Q: What does DFT (r2SCAN) give for ordered Sc$_{0.75}$Ga$_{0.25}$N (Pm$\bar{3}$m)?
A: The computed band gap E$_g$ is 0.00 eV.

Task: estimate the HSE06@PBE result for the (0001) surface of rhombohedral LaOF (R-3m) (13.4 Å film).
Answer: computed band gap E$_g$ 5.92 eV

Q: What does DFT (PBEsol) give for the (111) face of Ru (Fm$\bar{3}$m) (film 15.2 angstroms in thickness)?
A: The computed band gap E$_g$ is 0.00 eV.
In the lab, bulk Ru (hexagonal, P63/mmc) shows a band gap of 0 eV (a metal, no gap).

Task: estimate the DFT (PBEsol) result for the (001) surface of CrFe2 (Fmmm) (17.8 Å film) (remark: not the ground state).
Answer: computed band gap E$_g$ 0.00 eV

Q: What does HSE06@PBE give for a sheet of In2TeSe?
A: The computed band gap E$_g$ is 1.69 eV.

Q: What does PBE+D3 give for 4H-Cu (P63/mmc)?
A: The computed band gap E$_g$ is 0.00 eV.
In experiments on Cu (phase not stated), the band gap is 0 eV (a metal, no gap).

Task: estimate the HSE06@PBE result for Ge3 Hf3 N8 (C2).
Answer: computed band gap E$_g$ 2.92 eV

Task: estimate the DFT (PBEsol) result for Al1 As6 In5 (Cm).
Answer: computed band gap E$_g$ 0.00 eV

Q: What does DFT-LDA give for a (110) film of Ca2 F6 Sr1 (slab thickness ca. 10 Å, Miller indices {111} referred to the underlying cubic lattice)?
A: The computed band gap E$_g$ is 6.36 eV.

Q: What does HSEsol give for ordered Sb$_2$Se$_{1.5}$Te$_{1.5}$ (C2/m)?
A: The computed band gap E$_g$ is 0.20 eV.
Measurements on Sb2Se1.5Te1.5 (alloy) find an optical gap of 0.09 eV (optical properties).

Q: What does PBE+D3(BJ) give for Sn3S4Se2 (C2/m)?
A: The computed band gap E$_g$ is 0.82 eV.

Task: estimate the hybrid DFT (HSE06) result for Ce1 O3 Sr1 (P3m1).
Answer: computed band gap E$_g$ 3.48 eV

Q: What does revPBE give for the (111) face of bcc Fe (film 8.1 angstroms in thickness)?
A: The computed band gap E$_g$ is 0.00 eV.
When bulk Fe (Im-3m) is measured, the band gap is 0 eV (a metal, no gap).

Task: estimate the DFT (PBEsol) result for Ge1 Hf1 O8 Si1 Sn1 (Imm2).
Answer: computed band gap E$_g$ 1.94 eV

Q: What does GFN1-xTB (tight binding) give for C1 Si3 (P$\bar{4}$m2)?
A: The computed band gap E$_g$ is 0.00 eV.

Task: estimate the PBE0@PBE result for a sheet of β-GaS (2 layers thick).
Answer: computed band gap E$_g$ 3.50 eV
In experiments on GaS (2H hexagonal, P63/mmc), the band gap is 2.7 eV (few layers, 5 layers, spectroscopic imaging ellipsometry).